Simulation summary

| crystal | symmetry | system | method | remark | result | experiment |
|---|---|---|---|---|---|---|
| Ti2TaHfN4 | Pmmm, No. 47 | - | PET-MAD-S 1.6 (machine-learned potential) | - | bulk modulus K 252 GPa | - |
| K2FCl | R-3m | - | PBEsol+D3 | - | V/N 24 Å3/atom | - |
| ZrPt2Se3Te3 | P3m1 | - | BEEF-vdW | - | V/N 26 Å3/atom | - |
| ScRhBr6 | C2, No. 5 | with the lattice vectors of RhAlBr6 | r²SCAN+D3(BJ) | - | softest optical mode frequency at q = 0 (negative if unstable) 68.36 1/cm | - |
| GeC | R-3m, No. 166 | - | GLLB-SC | - | computed E_g^dir 2.064 eV | - |
| InLi2Br3 | P-4m2, No. 115 | pressurized to 4 GPa | r²SCAN+D3(BJ)-ATM | without LO-TO splitting | maximum zone-center phonon frequency (no LO-TO splitting) 463 1/cm | - |
| ordered In0.25Ga0.75As0.25Sb0.75 | Pm, No. 6 | - | DFT-r2SCAN | - | average distance from Ga to its 4 nearest neighbors 2.631 angstrom | - |
| V2ZnO6 | C2, No. 5 | (100)-plane biaxial strain: +0.75% | DFT-PBEsol | - | E_strain 0.679 meV/atom; avg. in-plane stress (+ = tension) 1.095 GPa | - |
| ordered Ga0.75Al0.25As0.25Sb0.75 | P3m1, No. 156 | ε_[11-20] = -2%, uniaxial | DFT-r2SCAN | - | unit-cell edge length a 4.252 angstrom; cell parameter along the c axis 14.07 angstrom; density 5.166 g/cm^3; mean nearest-neighbour distance 2.570 angstrom; shortest As–X distance (X in the first shell) 2.471 angstrom; maximum distance from As to its first-shell neighbors 2.572 angstrom | - |
| ordered Sn0.5Ge1.5SiN4 | R-3m, No. 166 | - | DFT-PBEsol | doubtful: two programs disagree under PBEsol | E_f -0.3 eV atom⁻¹ | - |
| PbSnTe2 | R3m | - | optB88-vdW | without LO-TO splitting | maximum zone-center phonon frequency (no LO-TO splitting) 129 1/cm | Pb0.5Sn0.5Te (alloy, cubic rocksalt, Fm-3m): highest zone-centre phonon 41.13 cm⁻¹ (300 K, inelastic neutron scattering) |
| ZrSi2C3 | Imm2, No. 44 | ε_[010] = -3%, uniaxial | DFT-r2SCAN | - | computed E_g^dir 0.741 eV | - |